Simulation summary

AgNbO<sub>3</sub> (R3c) by SevenNet-l3i5 (machine-learned potential) → volume 12.9 Å³/atom; vs experimental value: AgNbO3 (Pbcm): volume 12.15 Å³/atom (292 K, diffraction)
Hf<sub>2</sub>WSiC<sub>4</sub> (P3m1), under 4 GPa by PET-OMAD-S (machine-learned potential) → volume 13.3 Å³/atom
RhRu<sub>2</sub>Ag (P3m1) by AM05 → volume 14.2 Å³/atom
PtAg<sub>3</sub>Sn<sub>4</sub> (P2/m) by DFT-PBEsol → volume 21.7 Å³/atom
Cd2ZnF6 (Immm), at 3 GPa by rev-vdW-DF2 → volume 12.2 Å³/atom
WCu (P4/nmm) by DFT-PBEsol → volume 13.9 Å³/atom
NaLiTa2O6 (R3) by DFT-PBEsol → volume 11.4 Å³/atom
GePbCSn (P-4m2), biaxial ε<sub>∥</sub> = -0.8%, (001) plane by PBE+D3(BJ) → volume 23.7 Å³/atom